Nd4Ni3O8 (I4/mmm): theory against experiment

### Volume
| source | value | notes |
|---|---|---|
| r2SCAN+U | 13.22 Å³/atom | calculated |
| experiment | 12.94 Å³/atom | diffraction |
| experiment | 12.92 Å³/atom | diffraction |